DFT results

TiGeSi (space group C2/c) was studied in DFT (LDA), where its DOS within ~0.2 eV of E_F equals 0.374 states/eV per atom.

NSr2(11-20) surface (space group R-3m) (5.8 Å thin film) was studied in PET-MAD-S 1.6 (machine-learned potential), where its surface energy σ equals 0.68 J/m2.

LiH2OBr (space group Cmcm) was studied in DFT (PBEsol), where its lattice parameter a equals 8.020 Å, its unit-cell edge length b equals 7.841 Å and its c equals 7.778 Å. Experimentally, it has a = 8.062, b = 7.994, c = 7.946 Å (diffraction, on the paper's own axes).

Within PET-OMAD-S (machine-learned potential), a Te substitutional on S in SSe3TaW (space group P3m1) (1 out of 4) (remark: doubtful: it includes the strain energy of another functional's geometry) is found to have a substitutional energy of 1.40 eV.